First-principles data

- (11-20) ordered Si0.5Ge0.25Sn0.25 surface (space group P3m1), 8.2 Å film, hydrogen-capped: HSE E_vac − E_CBM 3.10 eV
- Rb2Sn2O3 (space group R-3m): GGA-PBEsol atomic volume 22.9 Å³/atom [experiment: volume 23.07 Å³/atom (diffraction)]
- 3R-MoS2, two-dimensional crystal, 4 layers: r2SCAN+D3(BJ)-ATM orientationally averaged effective hole mass (harmonic average) 0.808 m₀
- W2CoPtP2 (space group Pmn21): MACE-MPA-0 (machine-learned potential) formation energy -0.24 eV per atom